Crystal	Space group	Case	Functional	Remark	Result	experimental value
PtIrSi2	Pm	-	SCAN	doubtful: it includes the strain energy of another functional's geometry	enthalpy of formation -0.84 eV atom⁻¹	-
beta-N₄Si₃	-	-0.8% biaxial strain in the (10-10) plane	DFT-PBEsol	-	theoretical direct band gap 4.501 eV	unstrained N4Si3 (Fd-3m): band gap 4.85 eV (powder, soft X-ray emission and absorption)
YSc2In3N6	C2/m	+1.6% uniaxial strain along [010]	PET-OMAD-S (machine-learned potential)	-	energy difference ΔE with respect to the unstrained lattice 2.534 meV atom⁻¹; uniaxial stress (+ tensile, − compressive) 3.869 GPa	-
Bi₂Br₃P₃Sb₂	Cm	on the lattice of Bi2Sb2P3I3	DFT-PBEsol	-	D(E) averaged from about 0.2 eV below to about 0.2 eV above EF 0.306 states/eV per atom	-
NaCrO2	C2/m	+1.5% biaxial strain in the (001) plane	PET-OMat-S (machine-learned potential)	-	energy difference ΔE with respect to the unstrained lattice 4.901 meV atom⁻¹; half-trace of the in-plane stress tensor (compression negative) 4.790 GPa	-
BaBiO3	Pm-3m	-	DFT-PBEsol	-	D(E) averaged from about 0.2 eV below to about 0.2 eV above EF 0.163 states/eV per atom; ΔE (vs. C2/m phase) 30.15 meV atom⁻¹	-
Mo₂Nb	P-3m1	-	DFT-PBE	-	D(E) averaged from about 0.2 eV below to about 0.2 eV above EF 0.556 states/eV per atom; mean Fermi speed 7.390 10⁵ m/s	-
B₂NbO₈Ta	I-4m2	-	DFT (LDA)	-	ΘD (elastic) 802.7 K	-
Ti	Fm-3m	-	DFT-PBEsol	-	atomic volume 16.6 Å³ per atom	Ti (P63/mmc): volume 17.66 Å³/atom (diffraction)
Bi₂Na	Fd-3m	-	rSCAN	doubtful	D(E) averaged from about 0.2 eV below to about 0.2 eV above EF 0.576 states/eV per atom	-
CaSrSn2O6	P4/mmm	-	DFT (LDA)	doubtful	reciprocal of the direction-averaged inverse hole effective mass 1.004 m_0	-
Bi₂PbTe₄	-	2D form	revTPSS	-	valence band maximum below the vacuum level 5.48 eV	-
LaTa3O9	C2/m	+2% uniaxial strain along [010]	DFT-PBEsol	doubtful	reciprocal of the direction-averaged inverse hole effective mass 1.623 m_0	-
AlC₂LuZn	P-4m2	-	DFT-PBE	-	density ρ 6.799 g/cm³; ⟨dNN⟩ 2.198 Å; unit cell dimension a 3.590 Å; unit-cell edge length c 5.521 Å; Zn-site bond length averaged over the 4 nearest neighbours 2.151 Å	-
Mg2ZrSnO6	Fm-3m	-	B3LYP	-	theoretical direct band gap 2.690 eV	-
Nb₃Ru₈Ti	P-4m2	-	DFT-PBE	-	D(E) averaged from about 0.4 eV below to about 0.4 eV above EF 1.215 states/eV per atom	-
H₆K₂Pt	Fm-3m	+2.4% biaxial strain in the (110) plane	DFT-PBE	-	density ρ 3.296 g/cm³; ⟨dNN⟩ 1.924 Å; minimum distance from K to its nearest neighbors 2.880 Å; longest K–neighbour distance in the first coordination sphere 2.987 Å; relative change in the (110) interplanar spacing -1.685 %	-
Cs₂F₆LaNa	Fm-3m	-	DFT-r2SCAN	-	electron band mass 0.47 m_0	-
Br₆IrTi	C2/c	-	PBE+rVV10L	-	largest single-site spin moment (m_max) 0.838 μB	-
ScBi2AlO6	R3	-	PET-OMat-S (machine-learned potential)	without LO-TO splitting	highest Γ-point phonon frequency 671 cm-1	-
TmEuAu8B2	P6/mmm	-	PBE+U	-	enthalpy of formation -0.14 eV atom⁻¹	-
beta-SnS	Cmcm	-0.8% uniaxial strain along [001]	PBE0@PBE	doubtful	theoretical direct band gap 1.930 eV	unstrained SnS (α, orthorhombic): smallest direct gap 1.3 eV
MoVSe4	P-6m2	-	rev-vdW-DF2	-	atomic volume 20.3 Å³ per atom	-
Ge₂PbZn₂	I4/mmm	-	DFT-PBEsol	-	enthalpy of formation 0.11 eV atom⁻¹	-
GaInSb₂	P3m1	-2% biaxial strain in the (0001) plane	DFT-PBE	-	D(E) averaged from about 0.2 eV below to about 0.2 eV above EF 0.022 states/eV per atom	-
La₂O₆Te	R-3	-	PET-OMat-S (machine-learned potential)	-	atomic volume 15.2 Å³ per atom	-
B2 AuMg	Pm-3m	-	revPBE+D3(BJ)	-	theoretical Eg 0.00 eV	-
HfNb₃O₈	Immm	-	DFT (LDA)	-	D(E) averaged from about 0.4 eV below to about 0.4 eV above EF 0.549 states/eV per atom	-
Co₂Fe₅MnPt₂	P4/mmm	-	PET-OMat-S (machine-learned potential)	-	atomic volume 12.4 Å³ per atom	-
Si₈TiW₃	Immm	-	BLYP	doubtful: the average over energy may be far from the value at the Fermi level itself, and can even change the other way	D(E) averaged from about 0.4 eV below to about 0.4 eV above EF 0.263 states/eV per atom	-
Al₄AsP₃	R3m	+0.5% uniaxial strain along [11-20]	WC	doubtful	electron band mass 0.33 m_0	-
Rb2PdC2	P-3m1	-0.75% biaxial strain in the (0001) plane	DFT-PBE	without LO-TO splitting	highest Γ-point phonon frequency 1829 cm-1	unstrained Rb2PdC2 (P-3m1): highest zone-centre phonon 1842 cm⁻¹ (powder, Raman)